First-principles data

When YCCl (space group C2/m, No. 12) is calculated with DFT (PBE), the V/N is 22 A^3/atom.
We ran r2SCAN meta-GGA on Sr2Ir5B4 (space group Fmmm) and found that its D_calc is 12.34 g cm⁻³, its energy relative to the most stable decomposition products is 13 meV atom⁻¹, its cohesive energy of the solid is 6.46 eV per atom and its DOS(E_F) is 0.37 per eV per atom.
When CsFe₂O₃(OH) (space group P2₁, No. 4) is calculated with DFT (PBE), the V/N is 19 A^3/atom.
We ran HSE06 hybrid DFT on RbLiMnTe₂ (space group I4̄m2, No. 119) and found that its theoretical direct band gap is 3.07 eV.
When ScNbPt₂Sn₂ (space group I4̄2d, No. 122) is calculated with DFT (PBE), the V/N is 21 A^3/atom.
We ran r2SCAN meta-GGA on Sc4Ag2ZnSn2 (space group P-3m1) and found that its theoretical electronic band gap is 0.0 eV.
As measured, Li2GeO3 (Cmc21) has an optical gap of 6.0 eV and a density of 3.5 g/cm³ (single crystal, 293 K, ultrasonic velocity). We ran r2SCANh on Li2GeO3 (space group Cmc21) and found that its theoretical direct band gap is 5.56 eV, its D_calc is 3.56 g cm⁻³ and its energy relative to the most stable decomposition products is 6 meV atom⁻¹.
We ran r2SCAN meta-GGA on La₅IrPb₃ (space group P6₃/mcm, No. 193) and found that its D_calc is 8.48 g cm⁻³, its energy relative to the most stable decomposition products is 7 meV atom⁻¹, its cohesive energy of the solid is 4.74 eV per atom and its DOS(E_F) is 0.25 per eV per atom.
When Ag₂BeCl₄ (space group I4̄2m, No. 121) is calculated with r2SCAN+rVV10, the V/N is 24 A^3/atom.
When Fe₂RhAl₂ (space group Cmmm, No. 65) is calculated with r2SCAN meta-GGA (remark: the magnetic order is undecided), the maximum atomic magnetic moment μ_max is 2.81 μ_B, the magnetization is 0.00 T, the modulus of the electron spin polarization P(E_F) is 0.0 % and the energy by which FM order is favored over the best competing order is -1 meV per magnetic atom.
We ran r2SCAN meta-GGA on BaRhO3 (space group P63/mmc) (remark: the magnetic order is undecided) and found that its maximum atomic magnetic moment μ_max is 0.23 μ_B, its magnetization is 0.08 T, its modulus of the electron spin polarization P(E_F) is 57 % and its energy by which FM order is favored over the best competing order is 0.0 meV per magnetic atom.
In the lab, AgP2 (P21/c) shows a volume of 18.76 Å³/atom (diffraction). We ran HSE06 hybrid DFT on AgP2 (space group P21/c) and found that its V/N is 19 A^3/atom.
We ran r2SCAN meta-GGA on Ti₅CuP₃ (space group Amm2, No. 38) and found that its formation energy is -1.1 eV per atom.
When Ir₄PtB₂ (space group R3̄m, No. 166) is calculated with r2SCAN meta-GGA, the theoretical electronic band gap is 0.0 eV.
When La2U2O9 (space group P-3m1) is calculated with r2SCAN+U, the magnetization M is 0.0 μB/atom.
We ran r2SCAN+rVV10 on NaAg₂SI (space group P4/mbm, No. 127) and found that its magnetization M is 0.0 μB/atom.
We ran r2SCAN+rVV10 on SrYAuTe3 (space group Cmcm) and found that its magnetization M is 0.0 μB/atom.
We ran HSE06 hybrid DFT on Ac₂SnO₂S₃ (space group Pnma, No. 62) and found that its theoretical direct band gap is 2.96 eV.
When Ac₂CoMoO₆ (space group P1̄, No. 2) is calculated with r2SCAN+U, the magnetization M is 0.0 μB/atom.
When CoCr4O10 (space group P42/mnm) is calculated with r2SCAN+U, the magnetization M is 0.5 μB/atom.
When Ti3Nb4C (space group C2/m) is calculated with r2SCAN+rVV10, the V/N is 16 A^3/atom.
We ran r2SCAN+rVV10 on K₂CuGaCl₆ (space group Fm3̄m, No. 225) and found that its V/N is 23 A^3/atom.
We ran r2SCAN+rVV10 on CdV₂O₅Cl₂ (space group P2₁/m, No. 11) and found that its formation energy is -2.1 eV per atom.
When RbThF₅ (space group Cmcm, No. 63) is calculated with r2SCAN meta-GGA, the theoretical electronic band gap is 6.8 eV.